DFT results

Within HSE06@PBE, a 2D form of ordered GeS$_{0.5}$Se$_{0.5}$ (space group No. 26) (3-layer stack) (remark: doubtful) is found to have an electron affinity of 3.23 eV.
In experiments on the (10-10) surface of GaN (P63mc), the electron affinity is 4.06 eV ((10-10) face, scanning tunnelling spectroscopy in vacuum). Within PBE, wurtzite gallium nitride (10-10) (d$_{slab}$ = 5.5 Å) is found to have an electron affinity of 3.76 eV.
Within HSEsol, ordered Mg$_{0.25}$Zn$_{0.75}$O (11-20) (space group No. 160) (d$_{slab}$ = 6.5 Å) is found to have an electron affinity of 3.71 eV.
wurtzite silicon carbide (11-20) (6.2 Å thick hydrogen-passivated film) was studied in WC, where its electron affinity equals 1.95 eV.
The (111) surface of K2S (space group Fm-3m) (12.5 Å film) was studied in HSE06@PBE, where its electron affinity equals 0.91 eV.
Neutral antisite Te on the Se sublattice (Te$_{\mathrm{Se}}$) in a sheet of BiSbSeTe$_2$ (35-site supercell) was studied in PBE (remark: doubtful), where its electron affinity equals 4.47 eV.
Within LDA, Mg$_3$NP (100) (space group No. 62) (d$_{slab}$ = 5.9 Å) is found to have an electron affinity of 2.45 eV.
In experiments on WS2 (R3m), the electron affinity is 3.62 eV (film, 1 layer, inverse photoemission with UPS). A 2D form of WS$_2$ (tungsten disulfide) (space group No. 194) (2-layer stack) was studied in rev-vdW-DF2, where its electron affinity equals 4.09 eV.
ordered MgSe$_{0.75}$Te$_{0.25}$ (010) (space group No. 8) (d$_{slab}$ = 10.8 Å) was studied in LDA, where its electron affinity equals 3.64 eV.
Within PBE, thortveitite-type magnesium pyroarsenate (110) (space group No. 12) (d$_{slab}$ = 5.1 Å) is found to have an electron affinity of 4.24 eV.
Experiment gives ZrO2 (phase not stated) an electron affinity of 2.5 eV. Within PBEsol, a (100) slab of ZrO$_2$ (zirconia) (space group No. 137) (d$_{slab}$ = 7.2 Å) is found to have an electron affinity of 2.50 eV.
Experimentally, CsI (Pm-3m) has an electron affinity of 0.1 eV. Within LDA, B2 cesium iodide (110) (d$_{slab}$ = 9.6 Å) is found to have an electron affinity of 1.82 eV.
Li$_2$ClF (110) (space group No. 123) (d$_{slab}$ = 9.5 Å) was studied in r2SCAN+D3(BJ) (remark: doubtful: the cells may differ in a second way, such as a distortion that only some of them made, so their differences needn't come from the stated change), where its electron affinity equals 0.90 eV.
Within PBE, InGaAl₂S₆ (010) (space group Cm) (3.7 Å film) is found to have an electron affinity of 3.82 eV.
Within PBE+D3(BJ), a 2D form of ScSbSe$_2$Te (space group No. 160) (1-layer slab) (remark: doubtful) is found to have an electron affinity of 4.78 eV.
ordered AlP$_{0.5}$As$_{0.5}$ (11-20) (space group No. 160) (d$_{slab}$ = 6.0 Å) was studied in HSE06@PBE, where its electron affinity equals 4.86 eV.